Computed values

DFT-r2SCAN predicts that monoclinic HfSi<sub>7</sub>C<sub>8</sub> (Pm) has a volume of 11 Å^3/atom.

DFT-PBE predicts that orthorhombic KSn<sub>3</sub>P<sub>3</sub> (Pnma) (uniaxially strained by -2.4% along [010]) has an electron effective mass of 0.34 m_e.

GW (G0W0 from PBE) gives trigonal In<sub>2</sub>GaP<sub>3</sub> (P3m1) a computed minimum vertical band gap of 0.956 eV.

DFT-PBE predicts that Sr2PbSnO6 (C2/m) (+4.5% biaxial strain in the (001) plane, other dimensions held) has a strain energy of 41.49 meV atom⁻¹ and a mean in-plane stress σ<sub>∥</sub> (positive = tensile) of 9.218 GPa.

DFT-r2SCAN gives AcH2 (Fm-3m) (-2.25% uniaxial strain along [111]) a volume of 17 Å^3/atom.

DFT-PBEsol predicts that monoclinic MgCd<sub>2</sub> (C2/m) (ε<sub>biax</sub> = +1% in the (001) plane) has a computed E<sub>gap</sub> of 0.0 eV.

HSE06@PBE gives rhombohedral Li<sub>2</sub>NbAsO<sub>6</sub> (R3) (+3% strain along the [0001] axis, no transverse cell relaxation) a computed E<sub>gap</sub> of 4.7 eV.

Experiment gives Si0.5Ge0.5 (diamond-type random alloy, Fd-3m) a highest zone-centre phonon of 490 cm⁻¹ (film, 300 K, Raman scattering). MACE-MPA-0 (machine-learned potential) gives SiGe (Ama2) (+1.5% shear strain between [001] and [010]) (remark: without LO-TO splitting) a top zone-centre optical mode of 397 cm^-1.

As measured, AuAl2 (Fm-3m) at ambient pressure has a volume of 18.00 Å³/atom (diffraction). PET-OMat-S (machine-learned potential) predicts that purple plague (AuAl<sub>2</sub>) (Fm-3m) (at 16 GPa) has a volume of 16 Å^3/atom.

DFT-PBE predicts that orthorhombic TiMo<sub>3</sub>Ru<sub>4</sub> (Cmmm) (lattice parameters set to TiNb<sub>3</sub>Ru<sub>4</sub> values) has a computed E<sub>gap</sub> of 0.0 eV.

DFT-PBEsol gives Hf2Zr3TiN6 (Cm) (+1.5% biaxial strain in the (001) plane) a density of states within about 0.4 eV of the Fermi energy of 0.356 states/eV per atom, a strain energy of 8.386 meV atom⁻¹ and a mean in-plane stress σ<sub>∥</sub> (positive = tensile) of 7.908 GPa.

DFT-PBEsol predicts that Cd2Ta2O7 (Fd-3m) (remark: doubtful) has a harmonic average of the effective mass of holes over crystal directions of 1.647 m_e.

WC predicts that tetragonal Ge<sub>3</sub>Si (P-4m2) (remark: doubtful: the gap is so narrow that the bands may be crossed or inverted) has a computed minimum vertical band gap of 0.278 eV.

In experiments on unstrained Nd2O3 (P321), the volume is 15.35 Å³/atom (diffraction). DFT-PBEsol gives hexagonal Nd<sub>2</sub>O<sub>3</sub> (ε<sub>biax</sub> = +0.5% in the (0001) plane) a volume of 14 Å^3/atom.

DFT-r2SCAN gives orthorhombic YScInN<sub>3</sub> (Imm2) an electron effective mass of 0.42 m_e.

DFT-r2SCAN gives Nb3TaSi8 (C222) a density of 6.484 g/cm^3, a mean NN distance of 2.542 Å, an a-axis length of 8.477 Å, a cell length b of 8.642 Å, a c of 4.784 Å and an average distance from the Nb site to its 10 nearest neighbors of 2.719 Å.